## Ti$_{2}$NbMo$_{5}$ (space group P4$_{2}$/mmc)
GGA-PBEsol results
density of states within about 0.4 eV of the Fermi energy: 0.945 states/eV per atom
relative energy vs. I4/mmm ordering: -1.152 meV atom⁻¹

## In$_{3}$AlAs$_{2}$Sb$_{2}$ (space group Pmm2)
r²SCAN results
min. optical phonon freq. at Γ (imag. as negative): 39.25 cm⁻¹

## CaEuMg$_{4}$Cu$_{4}$ (space group P$\bar{1}$)
GGA-PBEsol results
density ρ: 4.315 g/cm^3
nearest-neighbor distance averaged over all atoms: 2.650 Å
lattice constant a: 5.539 Å
lattice parameter b: 6.570 Å
lattice parameter c: 6.572 Å
⟨d$_{NN}$⟩ (Eu site, 6-fold coordination): 3.028 Å

## PbSnMgTe$_{3}$ (space group Imm2), +1% (100) biaxial strain
r²SCAN results
mean atomic volume: 32 Å^3/atom

## FePtNi$_{4}$ (space group Cmmm), +3% (100) biaxial strain
r²SCAN results
longest Ni bond length in the first coordination shell: 2.670 Å
relative change in the (100) interplanar spacing: -3.579 %

## ZrPtS$_{4}$ (space group P$\bar{1}$)
HSE06+D3 results
mean atomic volume: 21 Å^3/atom

## In$_{4}$Al$_{2}$NAs$_{5}$ (space group P3m1), -3% biaxial strain parallel to (0001), zero out-of-plane strain
r²SCAN results
calculated energy band gap: 0.0 eV

## Pb$_{3}$MgSe$_{4}$ (space group R$\bar{3}$m), +1.5% uniaxial deformation along [1$\bar{1}$00]
r²SCAN results
lattice constant a: 4.274 Å
lattice parameter c: 41.90 Å
density ρ: 7.298 g/cm^3
nearest-neighbor distance averaged over all atoms: 2.969 Å
shortest Pb–neighbor distance in the first coordination shell: 3.055 Å
longest Pb bond length in the first coordination shell: 3.100 Å

## Fe5Pt2PdNi2 (space group P4/mmm), -1.2% biaxial strain in the (100) plane
GGA-PBEsol results
density of states within about 0.2 eV of the Fermi energy: 0.731 states/eV per atom
spin polarisation in the vicinity of the Fermi level: -49.29 %
maximum site-projected spin moment: 2.736 Bohr magnetons
average in-plane stress (tensile positive): -5.420 GPa

## InSnS (space group R$\bar{3}$m)
r2SCAN+D3(BJ) results
density of states within about 0.2 eV of the Fermi energy: 0.101 states/eV per atom

## Cs$_{2}$PtBi$_{2}$ (space group Cmcm), at the lattice parameters of Cs$_{2}$PtSb$_{2}$
r²SCAN results
Debye temperature (elastic): 96.53 K

## TiTaCr (space group Imma)
OFR2 results
density of states within about 0.2 eV of the Fermi energy: 0.936 states/eV per atom

## Ni$_{2}$AgAl$_{4}$ (space group R$\bar{3}$m)
GGA-PBEsol results
enthalpy of formation: -0.3 eV/atom

## Nb$_{7}$Ru (space group I4/mmm)
GFN1-xTB (tight binding) results
remark: without LO-TO splitting
maximum zone-center phonon frequency (no LO-TO splitting): 204 cm⁻¹

## COSe (space group R3m)
GW (G₀W₀@HSE06) results
calculated min. direct gap: 8.084 eV

## sulfurous anhydride (space group Aea2), +1% uniaxial deformation along [010]
HSE06+D3 results
calculated min. direct gap: 5.157 eV
direction-averaged hole mass m$_{h}$ (harmonic mean): 2.072 m0
strain energy: 0.001 meV atom⁻¹
longitudinal stress in uniaxial tension (+) or compression (−): 0.169 GPa

## elemental nitrogen (space group Immm), at p = 1.5 GPa
rev-vdW-DF2 results
electron effective mass m*: 1.64 m0

## Ni$_{2}$Cu$_{7}$ (space group Immm)
MACE-MPA-0 (machine-learned potential) results
K$_{0}$: 144 GPa

## Li$_{2}$CdGeSe$_{2}$Te$_{2}$ (space group C2)
PET-OMAD-S+D3(BJ) (machine-learned potential) results
relative energy vs. Fmm2 ordering: 1.695 meV atom⁻¹

## Cr3C2 (space group P4/mbm)
r²SCAN results
mean atomic volume: 8 Å^3/atom
experiment: Cr3C2 (Pnma): volume 8.98 Å³/atom (diffraction)

## Li$_{2}$BaSiSe$_{4}$ (space group I$\bar{4}$2m)
HSEsol results
calculated min. direct gap: 2.764 eV
experiment: band gap 2.47 eV (tetragonal)

## LaFe$_{12}$ (space group I4/mmm)
HSE06 results
magnetization M: 2.5 μ_B/atom

## Au8In2SnPbSb4 (space group Cmmm)
SG4 results
enthalpy of formation: -0.1 eV/atom

## Ta2WCo5 (space group Pmmm)
GGA-PBEsol results
density of states within about 0.2 eV of the Fermi energy: 0.976 states/eV per atom